Calculated properties

Q: What does DFT (LDA) give for Cs2Rb2WSeO6 (No. 143) (remark: doubtful)?
A: The mean electron effective mass is 8.00 m_e.

Q: What does DFT (PBEsol) give for GaSb (gallium(III) antimonide)?
A: The volume is 28.6 Å³/atom.

Task: estimate the MACE-MPA-0+D3(BJ) (machine-learned potential) result for MgCd3Se2S2 (Pm).
Answer: volume 26.3 Å³/atom

Task: estimate the DFT (r2SCAN) result for a Cl dopant on a S site (next to 3 Cd and 1 Mn) in cadmium manganese sulfide (Cd2MnS3) (No. 156) (1 in 12) (remark: not the ground state; doubtful: it includes the strain energy of another functional's geometry).
Answer: substitution energy 0.96 eV

Task: estimate the HSEsol result for the (110) facet of Hg2SeTe (No. 26) (7.8 Å film).
Answer: electron affinity 4.37 eV

Q: What does PET-OMat-S (machine-learned potential) give for a Sb dopant on a S site (site 1 of 6) in cadmium mercury sulfide (Cd5HgS6) (No. 156) (1 in 18)?
A: The substitution energy is 2.38 eV.

Task: estimate the DFT (r2SCAN) result for the (11-20) facet of wurtzite indium(III) phosphide (No. 186) (4.2 Å film).
Answer: electron affinity 3.50 eV
In experiments on InP (zinc blende, F-43m), the electron affinity is 4.38 eV (300 K).

Task: estimate the PET-OMat-S (machine-learned potential) result for the (001) facet of Te (tellurium) (No. 221) (6.4 Å film).
Answer: surface energy 0.16 J/m2

Task: estimate the MACE-MPA-0 (machine-learned potential) result for the (100) surface of CsAuO (Cmcm) (5.8 Å film).
Answer: surface energy 0.18 J/m2

Task: estimate the DFT (PBE) result for the (11-20) facet of zirconium titanium germanide (ZrTiGe2) (No. 166) (3.8 Å film).
Answer: surface energy 1.65 J/m2

Q: What does DFT (PBE) give for the (100) facet of Si5CGe4 (No. 44) (7.5 Å film)?
A: The ionization energy is 4.69 eV.

Q: What does HSEsol give for a sheet of SnGeSe2 (Pmc21) (2 layers)?
A: The calculated smallest direct gap is 1.435 eV.

Q: What does DFT (r2SCAN) give for a neutral Ge vacancy defect (site 5 of 9) in Ge9Si7 (No. 6) (32-atom cell, Ge-rich) (remark: doubtful: it includes the strain energy of another functional's geometry)?
A: The formation energy is 2.73 eV.

Task: estimate the DFT (PBE) result for tantalum niobium nitride (TaNb3N4) (No. 187) (remark: doubtful: it includes the strain energy of another functional's geometry).
Answer: formation energy -1.30 eV/atom

Q: What does DFT (PBE) give for the (001) surface of CaSnO3 (Pnma) (11.2 Å film)?
A: The ionization energy is 6.07 eV.
As measured, CaSnO3 (Pnma) has an ionisation energy of 8.305 eV (film, 12 nm, in situ UPS).

Q: What does SCAN give for the (100) facet of lithium beryllium arsenide (LiBeAs) (No. 129) (3.7 Å film)?
A: The ionization energy is 4.06 eV.

Task: estimate the DFT (r2SCAN) result for a neutral P vacancy defect (next to 6 Ru and 3 Zr) in ZrRuP (zirconium ruthenium phosphide) (No. 157) (27-atom cell).
Answer: mean outward shift of the defect site's first shell of neighbours -0.036 Å and largest shift of a host atom 0.471 Å

Q: What does PET-OMAD-S (machine-learned potential) give for an As dopant on a Se site (site 5 of 5) in Pt3SSe5 (No. 8) (1 in 15) (remark: doubtful: it includes the strain energy of another functional's geometry)?
A: The substitution energy is 0.10 eV.

Q: What does BLYP give for PtSi4 (P4/nbm) (remark: doubtful)?
A: The density of states within about 0.2 eV of the Fermi level is 0.283 states/eV per atom.

Q: What does r2SCAN+D3(BJ)-ATM give for a Te dopant on a S site (site 4 of 4) in a sheet of Mo3S4Se2 (1 in 12) (remark: doubtful)?
A: The electron affinity is 4.26 eV.

Task: estimate the DFT (r2SCAN) result for AlBNAs (No. 160).
Answer: calculated smallest direct gap 1.007 eV

Task: estimate the rev-vdW-DF2 result for the (001) surface of rock-salt HfN (Fm-3m) (9.1 Å film).
Answer: calculated band gap 0.00 eV
When bulk HfN (Fm-3m) is measured, the band gap is 0 eV (a metal, no gap).

Q: What does DFT (PBE) give for the (010) facet of orthorhombic lanthanum orthotantalate (15.0 Å film)?
A: The ionization energy is 6.12 eV.

Task: estimate the DFT (PBEsol) result for a Cl dopant on a Se site (site 3 of 3) in a sheet of tantalum palladium selenide (Ta2PdSe6) (8.33% Cl).
Answer: height between the outermost atoms 3.911 Å, mean distance from the doped site to its 3 nearest neighbours 2.636 Å and change in area per atom -0.416 %